crystal & symmetry & case & method & result & experiment \\
\hline
bcc Fe & - & - & GGA-PBEsol & total magnetic moment per atom 2.16 Bohr magnetons per atom & saturation moment per atom 2.22 μB (magnetization) \\
hexagonal close-packed Ag & - & relaxed from hcp & GFN1-xTB (tight binding) & bulk modulus B0 113 GPa & Ag (Fm-3m): bulk modulus 103.6 GPa \\
Zn3MgS4 & P3m1 & uniaxial [0001] strain of -1.2% & GGA-PBE & calculated direct gap Eg,dir 2.409 eV & Zn0.75Mg0.25S (alloy, P63mc): band gap 3.95 eV (film, 300 K, optical transmission) \\
HgCdSe2 & P3m1 & uniaxial [1-100] strain of -1.2% & Stillinger-Weber (force field) & cell volume per atom 27.8 Å³ per atom & - \\
Zn5CdMg2Te8 & R3m & - & PET-OMat-S (machine-learned potential) & formation enthalpy -0.56 eV per atom & - \\
Ti3ZrO8 & C222 & +2.4% biaxial (010) strain at constant perpendicular cell length & GGA-PBE & ⟨dNN⟩ 1.998 Å; smallest first-neighbour distance of oxygen 1.967 Å; maximum distance from O to its first-shell neighbors 2.124 Å & - \\
GeTiO4 & F-43m & in the GeSiO4 lattice & DFT-LDA & average electron effective mass 3.27 m_0 & - \\
In4BAsSb4 & R-3m & - & DFT-LDA & formation enthalpy 0.24 eV per atom & - \\
ZrSiC2 & P6_3mc & - & GGA-PBE & average electron effective mass 0.48 m_0 & - \\
L12 Pt3Al & - & - & r²SCAN & cell volume per atom 14.7 Å³ per atom & - \\
MoWTaN3 & R3 & (0001) in-plane biaxial strain of -1.5% & r²SCAN & electronic DOS in a window of about ±0.2 eV centered on the Fermi energy 0.461 states/eV per atom; ΔE vs. the undeformed cell 10.71 meV/atom; average of the two in-plane principal stresses (tension taken as positive) -11.40 GPa & - \\
Ni2Pt3Ge2Si3 & Cmmm & - & PBE+D3(BJ) & maximum distance from Si to its first-shell neighbors 2.699 Å & - \\
V2Sn3O8 & - & freestanding sheet & GGA-PBEsol & reciprocal of the direction-averaged inverse hole effective mass 1.366 m_0 & - \\
PdCu2H2 & I4/mmm & - & GGA-PBEsol & cell volume per atom 8.6 Å³ per atom & - \\
NiPtCo2Si4 & Pm & uniaxial [010] strain of -1.2% & GGA-PBEsol & cell volume per atom 12.4 Å³ per atom & - \\
InScO3 & R3c & - & HSE03 & calculated electronic band gap 3.97 eV & - \\
ScCuS2 & P3m1 & -0.8% uniaxial strain along [0001] & r²SCAN & calculated direct gap Eg,dir 1.859 eV & unstrained ScCuS2 (P3m1): smallest direct gap 2.3 eV (optical absorption) \\
ThSb2 & P4/nmm & (110) in-plane biaxial strain of -0.75% & GGA-PBEsol & cell volume per atom 28.3 Å³ per atom & unstrained ThSb2 (P4/nmm): volume 28.97 Å³/atom (diffraction) \\
Sc2YN3 & P-3m1 & - & GGA-PBE & bulk modulus B0 182 GPa & - \\
SnO2 & P63mc & +4.5% biaxial strain in the (0001) plane, other dimensions held & PBE0@PBE & calculated direct gap Eg,dir 3.015 eV & SnO2 (P42/mnm): band gap 3.6 eV (n-type) \\
AlPtCo2 & Pmmm & (100) in-plane biaxial strain of -1.6% & GGA-PBEsol & cell length a 2.687 Å; length of lattice vector b 3.538 Å; c 5.049 Å; calculated density 11.76 g/cm^3; ⟨dNN⟩ 2.469 Å; smallest first-neighbour distance of cobalt 2.414 Å & - \\
AlGa2Sb3 & Pm & uniaxial [001] strain of +1% & r²SCAN & maximum distance from Sb to its first-shell neighbors 2.687 Å; average lateral strain -0.182 % & - \\
CrSnTe3 & - & freestanding sheet, in the GeCrTe3 lattice & PW91 & work function Φ 4.68 eV & - \\
Ge2BiSbTe5 & R3m & - & vdW-DF-cx & formation enthalpy -0.14 eV per atom & - \\